First-principles data

When Zr_Hf in β-hafnium nitride iodide (site fraction 1/8) is calculated with r2SCAN+D3(BJ), the substitution energy is 0.0 eV.

We ran r2SCANh on rhombohedral aluminum carbide and found that its computed largest Eg near the Fermi energy is 2.239 eV and its computed energy of the lowest unoccupied state relative to the highest occupied state is 2.239 eV. As measured, it has a band gap of 2.3 eV (single crystal, optical absorption).

We ran PBE+SOC on monoclinic W3Ge2Si4 (C2/m, No. 12) and found that its density of states N(E) averaged over approximately EF ± 0.2 eV is 0.116 states/eV per atom.

We ran DFT-PBE on the (0001) surface plane of ilmenite magnesium metastannate (4.6 Å slab) and found that its computed band gap is 3.3 eV. In experiments on MgSnO3 (phase not stated), the optical gap is 3.38 eV (film, direct allowed, spray-deposited from 1:1 Mg:Sn solution, annealed at 500 C, Tauc plot).